Computed values

At the r2SCAN+rVV10 level, CaPbFe₂O₆ (R32, No. 155) shows a volume per atom of 10.9 Å^3/atom.

At the DFT-PBE level, LiScPdSn (F-43m) shows a volume per atom of 17.4 Å^3/atom.

At the DFT-r2SCAN level, BaZn₂ (C2/m, No. 12) shows a volume per atom of 26.6 Å^3/atom.

According to DFT-r2SCAN, NaMnHO (Cc, No. 9) has a volume per atom of 12.0 Å^3/atom.

According to DFT-r2SCAN, Ca₅Mn₃Tc₈O₂₄ (R3, No. 146) has a volume per atom of 11.4 Å^3/atom.

According to r2SCAN+U, Na₂Fe₂O₅ (Pbam, No. 55) has a volume per atom of 11.2 Å^3/atom.

According to DFT-PBE, Rb₃LuBr₆ (P2₁/c, No. 14) has a volume per atom of 40.7 Å^3/atom.

According to DFT-r2SCAN, Rb2CuTaSe4 (Fddd) has a volume per atom of 31.6 Å^3/atom. Experimentally, Rb2CuTaSe4 (Fddd) has a volume of 31.01 Å³/atom (diffraction).

According to rev-vdW-DF2, Cs₂InGaBr₆ (Fm3̄m, No. 225) has a volume per atom of 34.9 Å^3/atom.

At the DFT-PBE level, Rb₂LiCuCl₄ (Fddd, No. 70) shows a volume per atom of 28.3 Å^3/atom.

According to DFT-r2SCAN, Li₄SbS₂Br₃ (P2₁/m, No. 11) has a volume per atom of 21.2 Å^3/atom.

At the DFT-r2SCAN level, Cu₂WO₄ (Fmm2, No. 42) shows a volume per atom of 13.2 Å^3/atom. Measurements on Cu2WO4 (P1) find a volume of 12.58 Å³/atom (diffraction).

According to DFT-r2SCAN, Gd₄C₂OSe (R3̄m, No. 166) has a volume per atom of 18.3 Å^3/atom.

According to r2SCAN+rVV10, MnFe₂Cl₇ (P1, No. 1) has a volume per atom of 21.1 Å^3/atom.

According to r2SCAN+U, Ag3Ni2F7 (Imm2) has a volume per atom of 12.7 Å^3/atom.

At the HSEsol level, PbFCl-type strontium fluoride iodide shows a volume per atom of 26.4 Å^3/atom.